Computed values

We ran DFT (PBE) on YInB2N4 [Cm] and found that its V/N is 12.8 Å3/atom.
Measurements on Lu2MgS4 (Fd-3m) find a volume of 23.44 Å³/atom (diffraction). When Lu2MgS4 [Fd-3m] is calculated with DFT (PBEsol), the V/N is 22.9 Å3/atom.
In experiments on InTeI (P21/c), the volume is 38.96 Å³/atom (diffraction). We ran r²SCAN+D3(BJ) on InTeI [P2_1/c] and found that its V/N is 39.5 Å3/atom.
When GaTe (C2/m) is measured, the volume is 29.94 Å³/atom (diffraction). When ε-gallium telluride is calculated with rev-vdW-DF2, the V/N is 30.7 Å3/atom.
When HfZrSi2S2 [Imma] is calculated with BLYP, the V/N is 17.9 Å3/atom.
When SnGeO4 [Cmmm] is calculated with DFT (PBEsol), the V/N is 10.8 Å3/atom.
We ran DFT (PBE) on TiSnP2N6 [Imm2] and found that its V/N is 13.6 Å3/atom.
We ran r2SCAN meta-GGA on MgCd5 [P-62m] and found that its V/N is 21.4 Å3/atom.
In the lab, CoSb2O6 (P42/mnm) shows a volume of 11.14 Å³/atom (diffraction). When trirutile cobalt antimonate is calculated with DFT (PBEsol), the V/N is 11.3 Å3/atom.
When V2B3 (Cmcm) is measured, the volume is 8.41 Å³/atom (diffraction). We ran PET-OMat-S (machine-learned potential) on V2B3 [Cmcm] and found that its V/N is 8.3 Å3/atom.
We ran r²SCAN+rVV10 on Al2GaAs3 [Cmc2_1] and found that its V/N is 22.7 Å3/atom.
Measurements on AgReO4 (I41/a) find a volume of 14.18 Å³/atom (297 K, diffraction). When AgReO4 [I41/a] is calculated with DFT (PBE), the V/N is 15.0 Å3/atom.